First-principles data

Crystal & Symmetry & Case & measured & Theory & Volume [Å³ per atom] \\
\hline
GaAl3P3N & Pmm2 & - & - & optB88-vdW & 17.7 \\
AlB4N5 & I-4 & (001)-plane biaxial strain: +1.5% & - & DFT-PBEsol & 6.8 \\
HfSn3Zr4C2 & Fmmm & - & - & mBEEF & 19.5 \\
cesium iron fluoride (CsFeF6) & R-3m & - & - & DFT (r2SCAN) & 17.3 \\
zirconium ruthenium cobalt carbide (ZrRuCo2C) & P4/mmm & - & - & r²SCAN+rVV10 & 11.8 \\
Ag2HgSiTe4 & I-42m & - & - & hybrid DFT (HSE06) & 31.6 \\
rhombohedral double perovskite Ba2BiSbO6 & - & - & volume = 15.66 Å³/atom (diffraction) & SCAN+rVV10 & 15.6 \\
In2Ga2BN5 & I-4m2 & - & - & DFT (r2SCAN) & 11.6 \\